DFT results

| formula | symmetry | system | method | cell volume per atom [Å³ per atom] | lab value |
|---|---|---|---|---|---|
| Mg2GeO4 | I-42m | - | B1WC | 13.2 | Mg2GeO4 (Fd-3m): volume 10.01 Å³/atom (diffraction) |
| MgCdHgZnSe4 | Pm | - | optB88-vdW | 27.6 | - |
| VWP2 | Imm2 | - | r2SCAN | 13.8 | - |
| Ca2Cu2In | Immm | - | HSE06 | 23.1 | - |
| AuCrS2 | R-3m | -1% biaxial strain in the (10-10) plane | r2SCAN | 19.1 | unstrained AuCrS2 (R3m): volume 18.78 Å³/atom (diffraction) |
| LaClBrI | R3m | - | PET-MAD-S 1.6+D3(BJ) (machine-learned potential) | 33.3 | - |
| Na2AcLuSe4 | P2/m | - | r2SCAN+SOC | 27.6 | - |
| KNa2P | Pmmn | - | HSE06 | 28.1 | - |
| In3GaAs3P | R3m | - | PBEsol | 26.1 | - |
| SiP (silicon monophosphide) | P-3m1 | - | rev-vdW-DF2 | 20.5 | SiP (Cmc21): volume 20.64 Å³/atom (293 K, diffraction) |
| MgSc2GeO6 | P-3m1 | -0.8% biaxial strain in the (0001) plane | PBEsol | 11.8 | - |
| half-Heusler TiIrAs | F-43m | - | PBEsol | 16.9 | - |
| Sc4BSe3 | Cmmm | - | r2SCAN+D3(BJ) | 18.8 | - |
| LaCr2Si2C | P4/mmm | +1% uniaxial strain along [001] | PBEsol | 14.2 | - |
| AgGaSe2 (silver selenogallate) | P-4m2 | - | PBEsol | 24.3 | AgGaSe2 (I-42d): volume 24.26 Å³/atom (diffraction) |
| InGa3As2Sb2 | R3m | -1.5% biaxial strain in the (11-20) plane | r2SCAN0+SOC | 26.2 | - |